r2SCAN predicts that tetragonal Br4 Cu2 Zn1 in I-42m has a volumetric mass density of 4.783 g cm⁻³, an average nearest-neighbor distance ⟨d_NN⟩ of 2.434 Å, a length of lattice vector a of 5.670 Å, a c of 11.06 Å and an avg. NN distance at the Br site (3 neighbors) of 2.442 Å.

PBEsol gives hexagonal Au1 Mg3 Si2 Y3 in P-62m a density of states within about 0.2 eV of the Fermi energy of 0.281 states/eV per atom, an arithmetic mean of the Voigt and Reuss shear moduli of 54.16 GPa, a Hill Young's modulus E_H of 132.2 GPa, a C11 of 141.1 GPa, a C12 of 31.40 GPa and a C13 of 61.31 GPa.

PBEsol predicts that BaAlCuAs2 in I-4m2 (remark: without LO-TO splitting) has a highest-frequency Γ mode without LO–TO splitting of 341 1/cm.

LDA gives tetragonal Ag1 Cu1 In2 Se4 in I-42m a volume of 25 Å³ per atom.

PBEsol gives tetragonal Al3 As2 Ga1 Sb2 in P-4m2 (remark: without LO-TO splitting) a highest-frequency Γ mode without LO–TO splitting of 354 1/cm.

HISS gives ZnO in F-43m a volume of 12 Å³ per atom. As measured, ZnO (P63mc) has a volume of 11.90 Å³/atom (298 K, diffraction).

r2SCAN gives orthorhombic Au2 Ba1 Mg1 Zn1 in F222 a density of states within about 0.4 eV of the Fermi energy of 0.433 states/eV per atom.

MS0 predicts that tetragonal ordered Mo0.5W0.5Se3 in P4/n has a directional harmonic mean hole mass ⟨1/m_h*⟩⁻¹ of 1.874 m0.